First-principles data

Crystal & Space group & Case & observed & Theory & Result \\
\hline
CoTiGe & P6̄2m, No. 189 & at 2.5 GPa & - & LDA & DOS near EF (about ±0.2 eV) 0.917 states/eV per atom; largest atomic spin magnetic moment 0.000 μB \\
SnZnLi₂ & F4̄3m, No. 216 & - & SnZnLi2 (Fm-3m): volume = 18.38 Å³/atom (diffraction) & PBEsol & volume 17 Å³/atom \\